Computed values

Calculations on NiFe in R-3m (+1.6% biaxial strain in the (0001) plane) with MACE-MPA-0 (machine-learned potential) yield an energy relative to the unstrained cell of 5.686 meV/atom and a mean in-plane stress, positive in tension of 4.835 GPa.

With DFT (PBE), we obtain for trigonal CdZnO$_{2}$ in P3m1, No. 156 (+0.75% biaxial strain in the (0001) plane) (remark: without LO-TO splitting) a highest zone-center phonon of 502 cm-1.

Calculations on Mn4Co3O8 in C2/m with PBE+U yield a volume of 11.0 Å³/atom.

Calculations on In2GaPAs2 in Imm2 (+1.5% biaxial strain in the (100) plane) with DFT (PBE) yield an energy relative to the unstrained cell of 4.217 meV/atom and a mean in-plane stress, positive in tension of 1.699 GPa.

Calculations on cubic Co$_{3}$Fe in Pm$\bar{3}$m, No. 221 with DFT (PBE) yield a magnetic moment of 1.86 μB/atom.

In experiments on Ca3NBi (Pm-3m), the volume is 23.36 Å³/atom (diffraction). Calculations on antiperovskite Ca$_{3}$NBi in Pm$\bar{3}$m, No. 221 with PET-OMat-S (machine-learned potential) yield a volume of 23.8 Å³/atom.

With DFT (PBE), we obtain for orthorhombic Pr$_{5}$V$_{2}$As$_{6}$ in Pbam, No. 55 a lattice constant a of 11.78 Å, a lattice constant b of 13.67 Å and a lattice constant c of 4.088 Å.

Calculations on trigonal MgZnO$_{2}$ in P$\bar{3}$m1, No. 164 (+2.4% uniaxial strain along [11-20]) with r2SCAN+D3(BJ)-ATM yield an electron effective mass of 0.34 m_e.

With DFT (PBE), we obtain for monoclinic CsInS$_{3}$ in P2$_{1}$/c, No. 14 a hole mass (harmonic mean over directions) of 1.861 m_e.

Calculations on rhombohedral Ga$_{3}$AlO$_{6}$ in R3, No. 146 with DFT (PBE) yield a density of 5.656 g/cm³, a mean distance to the nearest neighbour of 1.927 Å, a lattice constant a of 5.001 Å, a lattice constant c of 13.51 Å and a mean distance from the Ga site to its 6 nearest neighbours of 2.030 Å.

When Ta2O5 (phase not stated) is measured, the band gap is 4.0 eV (n-type). With HSE06@PBE, we obtain for Ta2O5 in Cm (+1.5% shear strain between [001] and [010]) a theoretical band gap of 5.05 eV.

Calculations on orthorhombic Fe$_{2}$CoPt$_{3}$Ni$_{2}$ in Cmmm, No. 65 with DFT (PBEsol) yield a lattice constant a of 7.240 Å, a lattice constant b of 7.543 Å, a lattice constant c of 3.684 Å, a density of 14.41 g/cm³ and a mean distance to the nearest neighbour of 2.556 Å.

Experiment gives CaC2 (P-1) a volume of 16.32 Å³/atom (diffraction). Calculations on calcium acetylide-I in I4/mmm, No. 139 with DFT (PBE) yield a volume of 16.1 Å³/atom.

With PET-OMAD-S (machine-learned potential), we obtain for orthorhombic Ti$_{2}$NbMoSi$_{4}$ in Pmm2, No. 25 a formation energy of -0.49 eV/atom.

With HSE06@PBE, we obtain for CaCdS2O8 in Amm2 a theoretical band gap of 5.52 eV.

Calculations on hexagonal MnNiP in P$\bar{6}$2m, No. 189 (-0.8% biaxial strain in the (11-20) plane) with DFT (PBEsol) yield a density of states within about 0.2 eV of the Fermi level of 0.621 states/eV per atom, a spin polarisation near the Fermi level of -65.50 %, a largest spin moment on one atom of 2.249 μB, an energy relative to the unstrained cell of 1.603 meV/atom and a mean in-plane stress, positive in tension of -2.615 GPa.